First-principles data

1T-NiTe2 (P-3m1) / r2SCAN / formation enthalpy -0.23 eV per atom; vs experiment: formation enthalpy = -21 kcal/mol (298 K)
Nb4GaS8 (F-43m) / PBE0 / volume per atom 19.1 Å^3/atom; vs experiment: volume = 19.15 Å³/atom (50 K, diffraction)